First-principles data

compound, symmetry, system, functional, remark, result, measured
orthorhombic VSe (vanadium selenide), "Cmcm, #63", -, HSE06, -, maximum spin magnetic moment on a single atom 2.507 μB, -
orthorhombic MnSeO4, "Cmcm, #63", "(001) biaxial strain, ε = -2.25%", PBEsol, -, maximum spin magnetic moment on a single atom 4.433 μB; E(ε) − E(0) 5.660 meV/atom; mean in-plane normal stress in the tension-positive convention -2.861 GPa, "unstrained MnSeO4 (α, NiSO4 type, Cmcm): ordered moment = 4.76 μB (for Mn, 5 K, neutron diffraction)"
trigonal VSn2Pt2S10 (vanadium tin platinum sulfide), "P-3m1, #164", -, rev-vdW-DF2, -, maximum spin magnetic moment on a single atom 1.179 μB, -
tetragonal KCuPS4, "I-4, #82", -, WC, "doubtful: the run may have ended in a false, metastable or unconverged electronic or spin state", maximum spin magnetic moment on a single atom 0.000 μB, -
hexagonal Mo3VSe8 (molybdenum vanadium selenide), "P-6m2, #187", -, HSE06+D3(BJ), -, maximum spin magnetic moment on a single atom 1.262 μB, -
monoclinic C16H24F4CuN2, "C2, #5", -, r2SCAN+D3(BJ), -, maximum spin magnetic moment on a single atom 0.743 μB, -
monoclinic NdBiO2Te, "P2_1/m, #11", -, HSE06, -, maximum spin magnetic moment on a single atom 2.831 μB; median of the energy distribution of optical transitions 6.163 eV, -
rhombohedral BaVCl6 (barium vanadium chloride), "R-3, #148", magnetic configuration: parallel, LDA, -, maximum spin magnetic moment on a single atom 1.003 μB, -
orthorhombic FrKMnF5 (francium potassium manganese fluoride), "Pmmm, #47", under +1.8% shear between [001] and [100], r2SCAN, -, maximum spin magnetic moment on a single atom 3.408 μB; E(ε) − E(0) 0.308 meV/atom; shear stress τ 0.280 GPa, -
trigonal MnSe (manganese selenide), "P-3m1, #164", "(0001) biaxial strain, ε = +2%", LDA (VWN), -, maximum spin magnetic moment on a single atom 3.960 μB, -
orthorhombic LiMgFeO3 (lithium magnesium iron oxide), "Imm2, #44", -1.5% strain applied along the [001] axis, r2SCAN, -, maximum spin magnetic moment on a single atom 4.036 μB; E(ε) − E(0) 1.613 meV/atom; uniaxial stress (tension positive) -3.742 GPa, -
Cs2CrF2I4, I4/mmm, -, HSE06, -, maximum spin magnetic moment on a single atom 2.996 μB, -
monoclinic Ca2CrVO6 (calcium chromium vanadium oxide), "C2/m, #12", -, HSE06, -, maximum spin magnetic moment on a single atom 2.749 μB, -
rhombohedral Sr2La2NiW2O12, "R-3m, #166", -, r2SCAN, -, maximum spin magnetic moment on a single atom 1.649 μB, "Sr2La2NiW2O12 (R-3): ordered moment = 1.84 μB (for Ni, 1.7 K, neutron powder diffraction)"
monoclinic VNbO4 (vanadium niobium oxide), "P2_1/m, #11", under +6.75% shear between [001] and [100], HSE06, -, maximum spin magnetic moment on a single atom 1.729 μB, -
tetragonal Rb3MnO4 (rubidium manganese oxide), "I-42m, #121", -, TPSS, -, maximum spin magnetic moment on a single atom 1.572 μB, -